* ordered TiCl1.5Br1.5 (R3, #146), 2D form, 1 ML: optB88-vdW (remark: doubtful) work function Φ 5.36 eV
* Zr3MoN4 (P-6m2), (11-20) surface, 6.2 Å film: DFT-PBE work function Φ 3.60 eV
* fluorite-type CoSi2(111) slab, d_slab = 15.3 Å: revPBE work function Φ 4.94 eV; vs experiment: CoSi2 (Fm-3m): work function = 4.4 eV
* tin copper oxide (SnCuO2) (P4mm, #99), 2D form, N = 3 layers: DFT (LDA) (remark: doubtful) work function Φ 5.28 eV
* niobium molybdenum sulfide (NbMoS4), bismuth substitutional on molybdenum in a sheet, 25% Bi-doped, at an in-plane biaxial strain of -1%: rSCAN work function Φ 6.05 eV
* TiNiGe2 (Pmn21), (100) surface, 9.7 Å film: DFT-PBEsol work function Φ 4.33 eV
* MoReSe4 (Cm), sheet, 2 layers: optB88-vdW work function Φ 4.25 eV
* hexagonal close-packed Ru(11-20) slab, d_slab = 6.8 Å: DFT-PBE work function Φ 4.49 eV; vs experiment: Ru (hexagonal close packed, P63/mmc): work function = 4.71 eV
* B1 HfN(110) slab, d_slab = 8.0 Å: DFT-PBE work function Φ 3.83 eV; vs experiment: HfN (Fm-3m): work function = 3.7 eV
* vanadium selenide (VSe2) (P-3m1, #164), 2D form, 1 ML: PBE+D3(BJ) (remark: not the ground state) work function Φ 4.95 eV; vs experiment: VSe2 (P-3m1): work function = 5 eV (film, 1 layer, 300 K, synchrotron photoemission)
* TaNiAl2 intermetallic (I-4m2, #119), (100)-oriented surface, d_slab = 7.5 Å: WC work function Φ 4.16 eV
* HfWO4 (Cmmm), (010) surface, 13.9 Å film: DFT-r2SCAN work function Φ 3.24 eV
* V2CO(11-20) slab (R-3m, #166), d_slab = 7.3 Å: DFT-PBE work function Φ 3.93 eV
* HfZr2TaS8 (P2), sheet, 2 layers: PBE+D3(BJ) work function Φ 5.30 eV
* rhombohedral Sb(0001) slab (R-3m, #166), d_slab = 14.7 Å: DFT-PBEsol work function Φ 4.26 eV; vs experiment: Sb (R-3m): work function = 4.7 eV
* B2 CoAl(110) slab, d_slab = 8.1 Å: DFT-PBE work function Φ 4.86 eV
* RuNi intermetallic, (101) slab, slab thickness ca. 8 Å, Miller indices {111} in the underlying cubic lattice, Al substitution at the outermost Ni positions: DFT-PBE work function Φ 4.73 eV
* SnSi (Pmma), (100) surface, 8.6 Å film, hydrogen-capped: DFT (LDA) (remark: doubtful) work function Φ 4.05 eV
* Bi, (11-20) slab, with a thickness of about 14 Å: DFT-r2SCAN work function Φ 4.12 eV
* SnBiSbTe4, neutral antimony vacancy in a sheet, periodic cell with 28 atoms: DFT-PBEsol (remark: doubtful) work function Φ 5.41 eV
* 1T-TiSe2, 2D form, N = 3 layers: vdW-DF work function Φ 5.40 eV
* strontium copper antimonide (SrCu2Sb2) (P4/nmm, #129), (100)-oriented surface, d_slab = 9.0 Å: DFT-PBEsol work function Φ 4.06 eV
* bismuth niobium telluride (BiNbTe4) (Imma, #74), (110)-oriented surface, d_slab = 8.5 Å: DFT-HSE06 work function Φ 4.94 eV
* B2 RuAl (Pm-3m), (110) surface, 6.3 Å film: DFT-PBEsol work function Φ 4.80 eV